First-principles data

* Hg2Zn5S6Te [R3m]: SevenNet-l3i5 (machine-learned potential) bulk modulus 58 GPa
* zinc-blende YN: r2SCAN+rVV10 bulk modulus 120 GPa
* ordered CdS0.5Se0.5 [P3m1], at the lattice parameters of Hg2SSe: PBE bulk modulus 42 GPa
* La2F3Br3 [P-6]: PBEsol bulk modulus 56 GPa
* zinc-blende HgSe [F-43m], at the lattice parameters of CdSe: MACE-MPA-0 (machine-learned potential) bulk modulus 44 GPa; vs experiment: unstrained HgSe (F-43m): bulk modulus = 51.66 GPa (ultrasonic elastic constants)
* ordered ZnTe0.75S0.25 [Cc], P1-type order, 42% pairs of dissimilar atoms: PET-OMAD-S (machine-learned potential) bulk modulus 53 GPa
* Cd2HgTe3 [P3m1]: PBEsol+D3(BJ) bulk modulus 50 GPa
* fcc Cu: CHGNet 0.3.0 (machine-learned potential) bulk modulus 171 GPa; vs experiment: bulk modulus = 140 GPa (293 K, soft)
* Ta5TiC6 [Cmmm]: PET-MAD-S 1.6 (machine-learned potential) bulk modulus 251 GPa
* BC2As [Pmm2]: PBEsol bulk modulus 230 GPa
* half-Heusler TaRuSb: LDA+SOC bulk modulus 202 GPa
* Zn4ZrN2As2 [P4/mmm]: MACE-MPA-0 (machine-learned potential) (remark: doubtful: the cell is unstable against strain in DFT) bulk modulus 113 GPa
* ordered Hf0.6Zr0.4Se2 [P-3m1]: MACE-MPA-0+D3(BJ) (machine-learned potential) bulk modulus 31 GPa
* CdO [Fm-3m]: PET-OMat-S (machine-learned potential) bulk modulus 123 GPa; vs experiment: bulk modulus = 150 GPa (powder, high-pressure X-ray diffraction)
* diaspore (HAlO2) [Pnma]: PBE+D3(BJ) bulk modulus 156 GPa; vs experiment: bulk modulus = 145.3 GPa (ultrasonics by Haussühl)
* Zr2O3Se [Pmm2]: SevenNet-0+D3(BJ) (machine-learned potential) bulk modulus 78 GPa
* ilmenite-type NaNbO3 [R-3]: MACE-MPA-0 (machine-learned potential) bulk modulus 68 GPa; vs experiment: NaNbO3 (Pbcm): bulk modulus = 157.5 GPa (298 K)
* MgCd2ZnS4 [P3m1]: SevenNet-l3i5 (machine-learned potential) bulk modulus 56 GPa
* InGaP2 [P-4m2], on the lattice of InGaAs2: PET-MAD-S 1.6 (machine-learned potential) bulk modulus 44 GPa
* Zr4AgCu [C2/m]: PET-OMAD-S (machine-learned potential) bulk modulus 106 GPa
* V5CN4 [I4/m]: GFN1-xTB (tight binding) bulk modulus 179 GPa
* CoPt3GeSi3 [Pm]: PET-OMat-S (machine-learned potential) bulk modulus 172 GPa
* Hf2Cr3N5 [I4/mmm]: PET-OMat-S (machine-learned potential) (remark: not the ground state) bulk modulus 200 GPa
* KLaHf2O6 [Pmm2]: SevenNet-l3i5 (machine-learned potential) bulk modulus 146 GPa